DFT results

Sc4AsTeSeS (space group Imma), Imma order with 50% unlike pairs
functional: PBEsol
volume: 20.2 Å³/atom

Nb3W2Mo4 intermetallic (space group P-3m1)
functional: MACE-MPA-0 (machine-learned potential)
volume: 16.5 Å³/atom

MgMnSi (space group P4/nmm), +1.2% uniaxial strain along [001]
functional: PET-OMat-S (machine-learned potential)
volume: 15.6 Å³/atom

C10H10Cl2HgN6O2 (space group P-1), at 1.5 GPa
functional: rVV10
volume: 10.2 Å³/atom
experimental value: C10H10Cl2HgN6O2 (P-1) at ambient pressure: volume 11.54 Å³/atom (298 K, diffraction)

niobium platinum oxide (Nb3PtO8) (space group Cm)
functional: r2SCAN+rVV10
volume: 13.8 Å³/atom

HfNb2Ga4 (space group Immm)
functional: HSE06
volume: 16.8 Å³/atom

SNF3 (space group Pnma)
functional: r2SCAN+D3(BJ)
volume: 14.2 Å³/atom

indium manganese vanadium fluoride (InMnVF6) (space group P312), -1.2% uniaxial strain along [11-20]
functional: PBEsol
volume: 16.4 Å³/atom

BaNb5O8 (space group P4/m), -0.75% biaxial strain in the (001) plane
functional: r2SCAN
volume: 12.7 Å³/atom

Ba2In (space group P-62m)
functional: r2SCAN
volume: 46.1 Å³/atom

Mg2Ni8ZnAu intermetallic (space group P-4m2)
functional: N12
volume: 12.3 Å³/atom

SnSi6C3Ge4 (space group Cm), -0.75% uniaxial strain along [100]
functional: PBEsol
volume: 16.2 Å³/atom

silver nickel rhodium chloride (AgNiRhCl6) (space group P-31m)
functional: r2SCAN+rVV10
volume: 21.3 Å³/atom

hafnium platinum sulfide (Hf3PtS8) (space group P-3m1)
functional: PET-MAD-S 1.6+D3(BJ) (machine-learned potential)
volume: 21.3 Å³/atom

In2CoNiBi2 intermetallic (space group R3m)
functional: MACE-MPA-0 (machine-learned potential)
volume: 21.9 Å³/atom

thiophosphoryl fluoride (PSF3) (space group Pmn21), at 2 GPa
functional: SevenNet-0+D3(BJ) (machine-learned potential)
remark: doubtful: it relaxed to a cell whose proportions differ from the given one's by over 8%
volume: 15.0 Å³/atom

barium nickel germanide (BaNiGe3) (space group I4mm)
functional: SOGGA11
volume: 21.1 Å³/atom

zinc lead sulfide (Zn3Pb5S8) (space group Pm)
functional: PET-OMAD-S (machine-learned potential)
volume: 25.9 Å³/atom

scandium titanium chromium oxide (ScTi2CrO6) (space group R3)
functional: r2SCAN
remark: doubtful
volume: 10.6 Å³/atom

Cu8Ga intermetallic (space group I4/mmm), +1% uniaxial strain along [001]
functional: PET-OMat-S (machine-learned potential)
volume: 12.2 Å³/atom

triclinic copper tungstate, +1% uniaxial strain along [001]
functional: PBEsol
volume: 11.1 Å³/atom
experimental value: unstrained CuWO4 (P-1): volume 11.10 Å³/atom (diffraction)

NbMoSiC3 (space group P3m1), P3m1 order with 43% unlike pairs
functional: PET-OMat-S (machine-learned potential)
volume: 12.6 Å³/atom

Ti4AlN3 (space group P63/mmc), +2% biaxial strain in the (10-10) plane
functional: LDA+U
volume: 11.3 Å³/atom
experimental value: unstrained Ti4AlN3 (P63/mmc): volume 11.33 Å³/atom (diffraction)

CuBSSe (space group Cc), at 12 GPa
functional: CHGNet 0.3.0 (machine-learned potential)
volume: 14.0 Å³/atom

strontium barium telluride (SrBa2Te3) (space group P-3m1)
functional: r2SCAN
volume: 41.9 Å³/atom

Zn3Mg2S4Se (space group I-4m2)
functional: SevenNet-l3i5+D3(BJ) (machine-learned potential)
volume: 21.2 Å³/atom

C12H16CdN2O8 (space group C2/m)
functional: r2SCAN+D3(BJ)-ATM
volume: 9.5 Å³/atom
experimental value: volume 9.86 Å³/atom (293 K, diffraction)

ZnInGaSe3Te (space group P1), +1.2% uniaxial strain along [100]
functional: HSE06
volume: 28.0 Å³/atom

ScTiRh2 intermetallic (space group P4/mmm)
functional: r2SCAN
volume: 15.8 Å³/atom

ruthenium silver fluoride (RuAgF6) (space group R-3), -2.4% uniaxial strain along [0001]
functional: HSE06
volume: 17.3 Å³/atom

hafnium niobium chromium nitride (HfNb2Cr2N5) (space group Imm2)
functional: MACE-MPA-0 (machine-learned potential)
volume: 10.5 Å³/atom

RbAlSe2O8 (space group P-3m1)
functional: r2SCAN
volume: 15.9 Å³/atom